Formula & Symmetry & Case & Functional & Result & lab value \\
\hline
monoclinic HfNb2TaC4 & P2/m & - & vdW-DF & D(E) averaged from about 0.2 eV below to about 0.2 eV above E_F 0.359 states/eV per atom & - \\
AlZn3 & R-3m & -3% biaxial strain in the (0001) plane & DFT-LDA & D(E) averaged from about 0.2 eV below to about 0.2 eV above E_F 0.290 states/eV per atom; avg. Fermi velocity v_F 13.96 10⁵ m/s & - \\
rhombohedral Ag5Sn & R32 & - & HSE & D(E) averaged from about 0.2 eV below to about 0.2 eV above E_F 0.251 states/eV per atom & - \\
hexagonal TaPd3 & P6_3/mmc & - & optB88-vdW & D(E) averaged from about 0.2 eV below to about 0.2 eV above E_F 0.495 states/eV per atom & - \\
orthorhombic HfScCoNi & Amm2 & - & r2SCAN+rVV10 & D(E) averaged from about 0.2 eV below to about 0.2 eV above E_F 0.740 states/eV per atom; avg. Fermi velocity v_F 3.175 10⁵ m/s & - \\
rhombohedral In5N2PAs2 & R3m & under biaxial strain of +2.4% in the (0001) plane & EV93 & D(E) averaged from about 0.2 eV below to about 0.2 eV above E_F 0.074 states/eV per atom & - \\
hexagonal CrGeN2 & P6_3/mmc & - & OFR2 & D(E) averaged from about 0.2 eV below to about 0.2 eV above E_F 0.337 states/eV per atom & - \\
PtCoO2 & R-3m & +1.5% shear strain between [1-100] and [11-20] & optB88-vdW & D(E) averaged from about 0.2 eV below to about 0.2 eV above E_F 0.220 states/eV per atom; avg. Fermi velocity v_F 5.189 10⁵ m/s; strain-induced change in total energy 0.686 meV per atom; σ_shear 1.437 GPa & - \\
Ti3W2Al & P4/mmm & - & GGA-PBEsol & D(E) averaged from about 0.2 eV below to about 0.2 eV above E_F 0.933 states/eV per atom; Hill shear modulus 62.83 GPa; Hill Young's modulus E_H 167.2 GPa; elastic modulus C11 239.7 GPa; elastic modulus C12 148.4 GPa; elastic modulus C13 119.6 GPa & - \\
hexagonal CaRhAs & P-6m2 & - & r²SCAN & D(E) averaged from about 0.2 eV below to about 0.2 eV above E_F 0.712 states/eV per atom; avg. Fermi velocity v_F 4.709 10⁵ m/s; free-carrier plasma energy averaged over all directions 5.681 eV; unscreened plasma energy in the basal plane 6.695 eV; bare c-axis plasma frequency ω_p,c 2.679 eV; direction-averaged ρλ 10.18 10⁻¹⁶ Ω m² & - \\
orthorhombic Sc2TiN2 & Immm & using the Sc2ZrN2 cell parameters & GGA-PBEsol & D(E) averaged from about 0.2 eV below to about 0.2 eV above E_F 0.637 states/eV per atom; free-carrier plasma energy averaged over all directions 3.752 eV; direction-averaged ρλ 12.81 10⁻¹⁶ Ω m² & - \\
rhombohedral Sc2GeC & R3m & - & r2SCAN-L & D(E) averaged from about 0.2 eV below to about 0.2 eV above E_F 0.244 states/eV per atom; avg. Fermi velocity v_F 6.571 10⁵ m/s & - \\
MgPt2Al & I4/mmm & - & DFT-LDA & D(E) averaged from about 0.2 eV below to about 0.2 eV above E_F 0.272 states/eV per atom; avg. Fermi velocity v_F 8.943 10⁵ m/s & - \\
HfMo2N & Cmmm & - & MS2 & D(E) averaged from about 0.2 eV below to about 0.2 eV above E_F 0.768 states/eV per atom; avg. Fermi velocity v_F 3.543 10⁵ m/s & - \\
Ti3Al5 & P4/mmm & - & HSE & D(E) averaged from about 0.2 eV below to about 0.2 eV above E_F 0.422 states/eV per atom & - \\
cubic TiNbMoCu & F-43m & under biaxial strain of -1% in the (001) plane & r2SCAN+SOC & D(E) averaged from about 0.2 eV below to about 0.2 eV above E_F 0.940 states/eV per atom; avg. Fermi velocity v_F 3.442 10⁵ m/s; strain-induced change in total energy 1.621 meV per atom; mean in-plane stress σ_∥ (positive = tensile) -1.644 GPa & - \\
Ta2Mo & Cmcm & - & GGA-PBEsol & D(E) averaged from about 0.2 eV below to about 0.2 eV above E_F 0.817 states/eV per atom & - \\
tetragonal Hf2ZrRh & P4/mmm & - & HSEsol+SOC & D(E) averaged from about 0.2 eV below to about 0.2 eV above E_F 0.676 states/eV per atom; avg. Fermi velocity v_F 4.108 10⁵ m/s & - \\
In2GaNSb2 & P3m1 & +3% biaxial strain in the (11-20) plane, other dimensions held & DFT-LDA & D(E) averaged from about 0.2 eV below to about 0.2 eV above E_F 0.236 states/eV per atom; strain-induced change in total energy 18.51 meV per atom; mean in-plane stress σ_∥ (positive = tensile) 3.621 GPa & - \\
Mo & Im-3m & -1.5% uniaxial strain along [001] & GGA-PBEsol & D(E) averaged from about 0.2 eV below to about 0.2 eV above E_F 0.627 states/eV per atom; avg. Fermi velocity v_F 7.987 10⁵ m/s; free-carrier plasma energy averaged over all directions 8.891 eV; unscreened plasma energy in the basal plane 8.848 eV; bare c-axis plasma frequency ω_p,c 8.977 eV; direction-averaged ρλ 5.816 10⁻¹⁶ Ω m² & Mo (Im-3m): product of resistivity and mean free path = 6.2 10⁻¹⁶ Ω m² (film, 295 K, by Fuchs' model, Fuchs-Sondheimer fit of resistivity against thickness); unstrained Mo (Im-3m): plasma energy = 7.46 eV (Drude fit by eye to infrared optical constants), plasma energy = 5.78 eV (from infrared Drude fit, optical), plasma energy = 7.2 eV (295 K, Drude fit) \\
tetragonal VNi2Al3 & P4/mmm & - & HSE & D(E) averaged from about 0.2 eV below to about 0.2 eV above E_F 0.304 states/eV per atom & - \\
tetragonal ZrTiCu & I4mm & - & DFT-LDA & D(E) averaged from about 0.2 eV below to about 0.2 eV above E_F 0.641 states/eV per atom; avg. Fermi velocity v_F 3.439 10⁵ m/s & - \\
tetragonal Ga3In2Bi5 & I-4m2 & (100) in-plane biaxial strain of +2.4%, no out-of-plane cell relaxation & GGA-PBEsol & D(E) averaged from about 0.2 eV below to about 0.2 eV above E_F 0.152 states/eV per atom; strain-induced change in total energy 10.42 meV per atom; mean in-plane stress σ_∥ (positive = tensile) 1.922 GPa & - \\
orthorhombic NbMo7 & Cmmm & - & DFT-LDA & D(E) averaged from about 0.2 eV below to about 0.2 eV above E_F 0.596 states/eV per atom & - \\
trigonal Pt2Se3Te & P3m1 & ε_[1-100] = -1%, uniaxial & r2SCAN+rVV10 & D(E) averaged from about 0.2 eV below to about 0.2 eV above E_F 0.255 states/eV per atom & - \\
rutile NbO2 & P42/mnm & - & GGA-PBEsol & D(E) averaged from about 0.2 eV below to about 0.2 eV above E_F 0.497 states/eV per atom & - \\
hexagonal Ag3Cu2In & P-6m2 & - & r²SCAN & D(E) averaged from about 0.2 eV below to about 0.2 eV above E_F 0.227 states/eV per atom; free-carrier plasma energy averaged over all directions 7.230 eV; unscreened plasma energy in the basal plane 7.142 eV; bare c-axis plasma frequency ω_p,c 7.402 eV; direction-averaged ρλ 11.21 10⁻¹⁶ Ω m²; basal-plane ρλ 10.78 10⁻¹⁶ Ω m² & - \\
ScNi4Ga & Cmmm & - & BEEF-vdW & D(E) averaged from about 0.2 eV below to about 0.2 eV above E_F 0.631 states/eV per atom & - \\
tetragonal TiCuAl5 & P4/mmm & - & HSE & D(E) averaged from about 0.2 eV below to about 0.2 eV above E_F 0.449 states/eV per atom; Hill shear modulus 46.51 GPa; Hill Young's modulus E_H 121.0 GPa; elastic modulus C11 160.2 GPa; elastic modulus C12 40.70 GPa; elastic modulus C13 89.27 GPa & - \\
orthorhombic YFeAl2 & Cmcm & - & optB86b-vdW & D(E) averaged from about 0.2 eV below to about 0.2 eV above E_F 1.058 states/eV per atom; spin polarisation in the vicinity of the Fermi level -33.71 %; largest local spin magnetic moment μ_spin 1.547 Bohr magnetons & - \\
orthorhombic WC (tungsten carbide) & Cmcm & using the WB cell parameters & GGA-PBEsol & D(E) averaged from about 0.2 eV below to about 0.2 eV above E_F 0.453 states/eV per atom; avg. Fermi velocity v_F 6.111 10⁵ m/s & - \\
tetragonal TiZrSn2As2 & P4mm & using the TiZrSn2Sb2 cell parameters & HSE & D(E) averaged from about 0.2 eV below to about 0.2 eV above E_F 0.450 states/eV per atom & - \\